Computed values

* SrMgZn₂Ge₂ (P-3m1): DFT (r2SCAN) lattice parameter a 4.272 Å, c lattice constant 7.894 Å, calculated density 5.164 g/cc, avg. NN distance r_NN 2.682 Å, shortest bond length from Zn to its first coordination sphere 2.491 Å, longest Zn–X distance (X = first-shell neighbor) 2.491 Å
* ZnBi₂TiO₆ (R3): revPBE0 calculated bandgap energy 4.82 eV
* Zr2TiS3H3Cl3 (Cm): HSE06+D3(BJ) lowest ω_opt(Γ) (< 0 if imaginary) 142.4 cm^-1
* Ca₂MgN₂ (C2/m), -0.5% equibiaxial strain in (001): DFT (r2SCAN) calculated smallest direct gap 0.639 eV
* ordered Mg₀.₅Zn₀.₅O (P4/nmm), +3% uniaxial strain parallel to [100]: DFT (r2SCAN) volume 9.7 A^3/atom
* 2H-vanadium ditelluride, at the lattice parameters of MoTe₂: DFT (r2SCAN) largest atomic spin magnetic moment 1.196 μ_B
* KGaH (R-3m): DFT (r2SCAN) volume 21.6 A^3/atom
* Mo₂CrS₂Se₄ (P3m1), (0001) in-plane biaxial strain of -3%, no out-of-plane cell relaxation: r2SCAN+rVV10 (remark: not the ground state; doubtful: the gap is so narrow that the bands may be crossed or inverted) calculated bandgap energy 0.04 eV
* ZrAg₅ (Cmmm): vdW-DF3-opt2 electronic density of states near the Fermi level (within about 0.2 eV) 0.739 states/eV per atom
* ReNi₅ (Cmmm): hybrid DFT (HSE06) calculated bandgap energy 0.00 eV
* Nb6RhGa (Pm-3): DFT-PBEsol E_form -0.27 eV atom⁻¹
* CuBiZrS₄ (Imma), at 2 GPa: optB88-vdW calculated bandgap energy 0.18 eV
* ordered Mg₀.₇₅Zn₀.₂₅O (Cmmm), +2% equibiaxial strain in (001): DFT (LDA) energy difference ΔE with respect to the unstrained lattice 8.555 meV per atom, avg. in-plane stress (+ = tension) 7.233 GPa
* ordered Cd₀.₂₅Zn₀.₇₅O (Amm2): TM (remark: doubtful: the cell isn't fully relaxed) direction-averaged hole mass m_h (harmonic mean) 0.169 m_e
* ZnSn (P-6m2): DFT (r2SCAN) bulk resistivity × MFP, basal plane 6.719 10⁻¹⁶ Ω m², ρλ along the c-axis 7.094 10⁻¹⁶ Ω m²
* NiCu₃In₂ (P-3m1), -1.2% equibiaxial strain in (10-10): DFT (r2SCAN) (remark: without LO-TO splitting) top zone-centre optical mode 203 cm^-1
* RbNaCdO₂ (C2/m): DFT-PBEsol lowest ω_opt(Γ) (< 0 if imaginary) 48.72 cm^-1
* Cs₂AuAs (Cmcm), -0.75% equibiaxial strain in (001): AM05 energy difference ΔE with respect to the unstrained lattice 0.440 meV per atom, avg. in-plane stress (+ = tension) -0.237 GPa
* ordered Zn₀.₂Cd₀.₈Se (I-4): hybrid DFT (HSE06) volume 27.7 A^3/atom
* ZrTiS₄Br₄ (C2): rVV10 volume 25.6 A^3/atom
* ZrTiTa2Mo6 (Amm2): DFT-PBEsol (remark: without LO-TO splitting) top zone-centre optical mode 281 cm^-1
* TiSiO₄ (titanium orthosilicate) (Cmmm), +1.5% shear deformation between [010] and [001]: DFT (r2SCAN) energy difference ΔE with respect to the unstrained lattice 0.817 meV per atom, shear stress 1.918 GPa
* RbI (rubidium iodide) (P6₃/mmc): DFT-PBEsol shear sound speed (polycrystalline) 1.158 km s⁻¹, Debye temperature derived from elastic moduli 105.5 K; vs experimental value: RbI (Fm-3m): transverse speed of sound 1.2 km/s (at 298 K); RbI (NaCl structure, Fm-3m): Debye temperature 100.8 K (from elastic constants)
* Co2C (Pnnm), +2.4% uniaxial strain along [100]: DFT (r2SCAN) longest C–X distance (X = first-shell neighbor) 1.893 Å, average strain perpendicular to the loading direction -0.803 %
* NaVCl₃ (P6₃/mmc): hybrid DFT (HSE06) (remark: not the ground state) lowest ω_opt(Γ) (< 0 if imaginary) -88.92 cm^-1
* Mg3Zn3SiO8 (C2/m): hybrid DFT (HSE06) volume 9.8 A^3/atom
* Bi₂OS₂ (P4/nmm), +3% equibiaxial strain in (110): rSCAN calculated bandgap energy 1.06 eV; vs experimental value: unstrained Bi2OS2 (tetragonal layered, CeOBiS2 type, P4/nmm): band gap 0.99 eV (powder, diffuse reflectance)
* Hf₂CuB₂ (Cmmm): DFT-PBEsol E_form -0.67 eV atom⁻¹
* MgZn3STe3 (Amm2): hybrid DFT (HSE06) calculated bandgap energy 1.41 eV
* MgIrRhAl (F-43m): MACE-MPA-0 (machine-learned potential) K_0 173 GPa
* Pb₂AlNbO₆ (Fm-3m): DFT (r2SCAN) lowest ω_opt(Γ) (< 0 if imaginary) 24.28 cm^-1
* Zr₅Nb₃ (P4/mmm): PET-OMAD-S (machine-learned potential) K_0 90 GPa